[HSE06] Y3GaO6 (Cmc2_1): calculated least direct gap = 5.60 eV, calculated band gap with spin-orbit coupling = 5.47 eV [lab value: band gap 5.49 eV (powder, UV-visible absorption)]
[r²SCAN] NiPdTe(1 1 1) slab (Pnma), spin polarisation off: work function = 4.78 eV
[HSE06] monoclinic ZnAs2: calculated band gap = 0.94 eV [lab value: band gap 1.05 eV (monoclinic, exciton optical spectroscopy)]
[r2SCAN+rVV10, from the Fermi surface] AgSnSe2 (R-3m): mean plasma frequency = 4.90 eV
[r²SCAN] ZrTi2N4(0 1 1) slab (Cmcm): work function = 5.69 eV
[r²SCAN] CrFeCo4Al2 (R-3m): shear modulus = 116 GPa, Young's modulus = 293 GPa
[an optimally tuned hybrid (PBE-based)] CsH2PO2 (Pnma): tuned share of exact exchange at short range = 37.2 %, spread of the Wannier function that it's tuned on = 2.14 Å²
[r²SCAN] Zr2NiGa3 (Cm), (11-2) surface, no spin: surface energy = 1.61 J/m²
[r²SCAN] Ca2Rh2Al (Immm): volume = 20.4 Å³ per atom
[r²SCAN] Bi5O7I (Ibca): volume = 20.0 Å³ per atom [lab value: volume 19.24 Å³/atom (diffraction)]
[r²SCAN] Ba2Sr2CaTi5O15 (Amm2), (110) surface: surface energy = 1.29 J/m²
[PBEsol] InGeTe3 (R-3): formation energy = -0.16 eV per atom
[G0W0@r2SCAN] In3Te2 (R-3m), start: r²SCAN: lifetime of electrons at 2 eV by G0W0 = 4.5 fs, inelastic mean free path of electrons at 2 eV by G0W0 = 2.12 nm, lifetime of holes at 2 eV by G0W0 = 9.1 fs, inelastic mean free path of holes at 2 eV by G0W0 = 3.5 nm, inelastic mean free path of electrons at 5 eV by G0W0 = 1.0 nm
[r²SCAN] AgMg2InS4 (Pmn2_1), temperature: 300: lattice thermal conductivity in its best direction at 300 K by the Boltzmann equation in r2SCAN = 2.96 W/(m K), mean lattice thermal conductivity with one isotope of each element at 300 K by the Boltzmann equation in r2SCAN = 2.49 W/(m K), share of the heat-carrying phonons' scattering that is by four-phonon collisions at 300 K by the Boltzmann equation in r2SCAN = 21.7 %, free path beyond which half of the heat is carried at 300 K by the Boltzmann equation in r2SCAN = 76.9 nm, lattice thermal conductivity along a at 300 K by the Boltzmann equation in r2SCAN = 2.96 W/(m K), lattice thermal conductivity along b at 300 K by the Boltzmann equation in r2SCAN = 2.07 W/(m K)
[r²SCAN] low-temperature monoclinic BiPO4: density = 6.80 g/cm³, energy above competing phases = -88 meV/atom, cohesive energy = 4.93 eV/atom [lab value: BiPO4 (P21/m): density 6.323 g/cm³]
[HSE06 with spin-orbit coupling] Ge(TeO3)2 (P21/c): calculated band gap = 5.32 eV
[isotropic Eliashberg theory in r2SCAN] Sr4Ga3Ge (Pmm2): superconducting temperature by isotropic Eliashberg theory = 0.8 K
[r²SCAN] Ag3CuS2 (I4_1/a): bulk modulus = 43 GPa
[AMSET (on r2SCAN's bands)] Ba2CuO2Cl (R-3m), wavelength: 248, thickness: 2000, diameter: 80, bias: 5, gap: HSE06, bands: semilocal, electron mobility: 11, permittivity: 11 (remark: with an input set by hand): mobility of holes in the photodiode = 0.3 cm²/(V s)
[r²SCAN] Ag3Al5 (R3m): formation energy = -0.02 eV per atom
[r²SCAN] HfZrC (C2/m): formation energy = -0.72 eV per atom
[HSE06] cubic perovskite CsPbF3: calculated band gap = 3.71 eV
[r2SCAN+rVV10] Y4Ga4O11 (P1): density = 6.14 g/cm³, energy above competing phases = 132 meV/atom, cohesive energy = 6.13 eV/atom
[ensemble Monte Carlo (on r2SCAN's valleys corrected by HSE06, with an input set by hand)] CdSiN2 (Pna2_1), bands: hse06, direction: fastest, kelvin: 300, field: 100, length: 50, height: 1.46 (remark: with an input chosen by hand): drift velocity of electrons at 100 kV/cm = 1.48 10⁷ cm/s, mean energy of electrons at 100 kV/cm = 0.075 eV, mean velocity of electrons over their first 50 nm at 100 kV/cm = 1.37 10⁷ cm/s, electron mobility along the field by Monte Carlo = 350 cm²/(V s)
[r²SCAN] Re3Rh (P6_3/mmc): bulk modulus = 355 GPa
[the Bethe-Salpeter equation for an X-ray absorption spectrum (on r2SCAN's bands)] BiCuW2O8 (P-1): cross-section at the first peak of the O K edge by the Bethe-Salpeter equation = 2.98 Mb
[r²SCAN] CaTcO3 (Pnma): density = 5.33 g/cm³, energy above competing phases = -56 meV/atom, cohesive energy = 5.81 eV/atom
[linear response in r2SCAN] hcp Ru (P6_3/mmc): electron-phonon coupling λ in r2SCAN, with any correction for spin-orbit coupling = 0.47
[r2SCAN+rVV10] In3Se2 (R-3m), (10-17) surface: surface energy = 0.39 J/m²
[r²SCAN] Sr2AgAl3 (Cm): resistivity at 300 K of a square wire 8 nm wide in r2SCAN, with any correction for spin-orbit coupling = 47.7 μΩ cm, Drude lifetime of the electrons at 300 K in r2SCAN, with any correction for spin-orbit coupling = 8.1 fs, phonon-limited resistivity at 77 K by Ziman's formula in r2SCAN, with any correction for spin-orbit coupling = 8.02 μΩ cm, plasma energy in r2SCAN, with any correction for spin-orbit coupling = 3.52 eV, rise of the phonon-limited resistivity with temperature at 300 K in r2SCAN, with any correction for spin-orbit coupling = 0.361 % per K, ratio of the highest to the lowest resistivity by direction in r2SCAN, with any correction for spin-orbit coupling = 2.82
[r²SCAN] Lu2GeO5(0 0 1) slab (C2/c): surface energy = 1.20 J/m²
[Eliashberg theory (on r2SCAN's linear response, with PBEsol's spin-orbit correction)] LiSr2Tl3 (Cm): product of λ and the phonons' mean square energy in r2SCAN, with any correction for spin-orbit coupling = 72 meV², logarithmic mean energy of the phonons that couple in r2SCAN, with any correction for spin-orbit coupling = 6.3 meV